rhombohedral Li<sub>2</sub>MgN<sub>2</sub>Zn [R3m] was studied in r²SCAN, where its average volume per atom equals 9.9 A^3/atom.
orthorhombic LaLu<sub>3</sub>O<sub>6</sub> [Pmn2<sub>1</sub>] was studied in MACE-MPA-0+D3(BJ) (machine-learned potential), where its average volume per atom equals 12.8 A^3/atom.
Within GGA-PBEsol, orthorhombic AgCl<sub>3</sub>Na<sub>2</sub> [Immm] (-2% equibiaxial strain in (001)) is found to have an average volume per atom of 20.9 A^3/atom.
rhombohedral AlCo<sub>3</sub>Zr<sub>2</sub> [R-3m] was studied in PET-OMat-S (machine-learned potential), where its average volume per atom equals 14.4 A^3/atom.
tetragonal Bi<sub>2</sub>Na<sub>2</sub>O<sub>2</sub>SSe [P4mm] (+0.75% [001] uniaxial strain) was studied in r2SCAN+D4, where its average volume per atom equals 19.0 A^3/atom.
La4Zr [R-3m] (at 2 GPa) was studied in GGA-PBEsol, where its average volume per atom equals 29.0 A^3/atom.
cubic Cd<sub>3</sub>O<sub>4</sub>Zn [P-43m] was studied in vdW-DF2, where its average volume per atom equals 16.6 A^3/atom.
Within GGA-PBEsol, tetragonal InLiS<sub>2</sub> [I4/mcm] is found to have an average volume per atom of 19.9 A^3/atom. Experiment gives InLiS2 (Pna21) a volume of 22.43 Å³/atom (diffraction).
CrAg3Te4 [P-43m] was studied in GGA-PBEsol, where its average volume per atom equals 31.7 A^3/atom.
CeCuOS [P4/nmm] was studied in r²SCAN, where its average volume per atom equals 16.3 A^3/atom. Experiment gives it a volume of 16.06 Å³/atom (diffraction).
Within r²SCAN, tetragonal Ir<sub>3</sub>MgTi<sub>2</sub> [P4/mmm] is found to have an average volume per atom of 15.0 A^3/atom.
tetragonal GeTiZn<sub>2</sub> [P4/mmm] was studied in GGA-PBEsol, where its average volume per atom equals 14.4 A^3/atom.